DFT results

Task: estimate the GGA-PBEsol result for trigonal WTaTi₂N₄ [P3m1].
Answer: density of states N(E) averaged over approximately E_F ± 0.2 eV 0.400 states/eV per atom

Q: What does GGA-PBEsol give for monoclinic Sb₃AgSn [Cm] (using the In₃AgSn cell parameters)?
A: The density of states N(E) averaged over approximately E_F ± 0.2 eV is 0.525 states/eV per atom.

Q: What does WC give for cubic chromium nitride [Fm3̄m] (using the NbN cell parameters)?
A: The density of states N(E) averaged over approximately E_F ± 0.2 eV is 0.830 states/eV per atom, the spin polarisation of the electronic states near the Fermi level is 78.51 % and the largest local spin magnetic moment μ_spin is 2.613 μB.
As measured, unstrained CrN (Fm-3m) has an ordered moment of 2.4 μB (for Cr, in the orthorhombic phase below the Néel point, by neutron diffraction).

Task: estimate the r²SCAN result for monoclinic SnSi₄CGe₄ [Cm] ((001) plane strained biaxially by +1.6%).
Answer: density of states N(E) averaged over approximately E_F ± 0.2 eV 0.077 states/eV per atom, strain energy 5.424 meV/atom and mean biaxial stress (tension positive) 2.747 GPa

Task: estimate the rSCAN result for cubic Al₂Pd [Fm3̄m].
Answer: density of states N(E) averaged over approximately E_F ± 0.2 eV 0.367 states/eV per atom and avg. Fermi velocity v_F 11.06 10⁵ m/s

Q: What does GGA-PBE give for ScNbH2 [Pmmm] (+0.8% uniaxial strain along [100])?
A: The density of states N(E) averaged over approximately E_F ± 0.2 eV is 0.470 states/eV per atom, the strain energy is 0.458 meV/atom and the uniaxial stress (+ tensile, − compressive) is 1.595 GPa.

Q: What does GGA-PBE give for tetragonal WSi2 [I4/mmm] (-1% biaxial strain in the (001) plane)?
A: The density of states N(E) averaged over approximately E_F ± 0.2 eV is 0.094 states/eV per atom, the strain energy is 4.710 meV/atom and the mean biaxial stress (tension positive) is -5.287 GPa.

Q: What does PW91 give for CuPt-ordered Ga₂SbAs [R3m] (remark: doubtful)?
A: The density of states N(E) averaged over approximately E_F ± 0.2 eV is 0.024 states/eV per atom.

Task: estimate the GGA-PBE result for orthorhombic Sn₂CuAg₅ [Pmm2] ([010] axis strained uniaxially by -1%).
Answer: density of states N(E) averaged over approximately E_F ± 0.2 eV 0.291 states/eV per atom, strain energy 0.404 meV/atom and uniaxial stress (+ tensile, − compressive) -0.709 GPa

Task: estimate the r²SCAN result for hexagonal Zn₂Th [P6/mmm] (applied [11̄00]–[112̄0] shear of +2.4%).
Answer: density of states N(E) averaged over approximately E_F ± 0.2 eV 1.047 states/eV per atom, strain energy 2.080 meV/atom and shear stress 1.275 GPa

Q: What does r²SCAN+rVV10 give for rhombohedral TiBi₂ScO₆ [R3]?
A: The density of states N(E) averaged over approximately E_F ± 0.2 eV is 0.212 states/eV per atom.

Task: estimate the LDA result for SnSi3C2Ge2 [P3m1].
Answer: density of states N(E) averaged over approximately E_F ± 0.2 eV 0.129 states/eV per atom

Q: What does GGA-PBE give for trigonal CuRuCo [P3m1]?
A: The density of states N(E) averaged over approximately E_F ± 0.2 eV is 1.269 states/eV per atom, the spin polarisation of the electronic states near the Fermi level is -22.66 % and the largest local spin magnetic moment μ_spin is 1.344 μB.

Task: estimate the PW91 result for rock-salt scandium phosphide.
Answer: density of states N(E) averaged over approximately E_F ± 0.2 eV 0.127 states/eV per atom

Q: What does GGA-PBE give for BaHf3O6 [P4/mmm] (on the lattice of BaTi3O6)?
A: The density of states N(E) averaged over approximately E_F ± 0.2 eV is 0.462 states/eV per atom.

Q: What does PBE+D3(BJ) give for tetragonal In₃O₄Br [P4/mmm] (P = 8 GPa) (remark: doubtful)?
A: The density of states N(E) averaged over approximately E_F ± 0.2 eV is 0.204 states/eV per atom.

Task: estimate the revPBE result for hexagonal gallium phosphide [P6̄m2].
Answer: density of states N(E) averaged over approximately E_F ± 0.2 eV 0.397 states/eV per atom and avg. Fermi velocity v_F 10.57 10⁵ m/s

Q: What does PBE+D3(BJ) give for monoclinic NbGaSe₄ [P2/m]?
A: The density of states N(E) averaged over approximately E_F ± 0.2 eV is 0.346 states/eV per atom.

Task: estimate the r²SCAN result for Cu3Au-type CdPt₃.
Answer: density of states N(E) averaged over approximately E_F ± 0.2 eV 0.952 states/eV per atom, modulus of rigidity (Hill average) 57.74 GPa, Hill-averaged Young's modulus 158.7 GPa, c11 260.4 GPa, c12 185.8 GPa and c44 77.37 GPa

Task: estimate the LDA result for In3NPAs [P3m1].
Answer: density of states N(E) averaged over approximately E_F ± 0.2 eV 0.117 states/eV per atom, modulus of rigidity (Hill average) 28.64 GPa, Hill-averaged Young's modulus 76.39 GPa, c11 114.2 GPa, c12 54.67 GPa and c13 51.09 GPa

Task: estimate the LDA result for cubic NiNbSi [F4̄3m] ((111) plane strained biaxially by -2.25%).
Answer: density of states N(E) averaged over approximately E_F ± 0.2 eV 0.880 states/eV per atom, avg. Fermi velocity v_F 3.229 10⁵ m/s, strain energy 15.06 meV/atom and mean biaxial stress (tension positive) -7.253 GPa

Q: What does GGA-PBE give for tetragonal IrRu [P4/mmm]?
A: The density of states N(E) averaged over approximately E_F ± 0.2 eV is 0.948 states/eV per atom and the avg. Fermi velocity v_F is 6.691 10⁵ m/s.

Task: estimate the optB86b-vdW result for tetragonal Hf₂Ge₂PI [P4mm] (remark: doubtful).
Answer: density of states N(E) averaged over approximately E_F ± 0.2 eV 0.212 states/eV per atom

Task: estimate the LDA result for orthorhombic Mo₃W₂ [Fmmm].
Answer: density of states N(E) averaged over approximately E_F ± 0.2 eV 0.551 states/eV per atom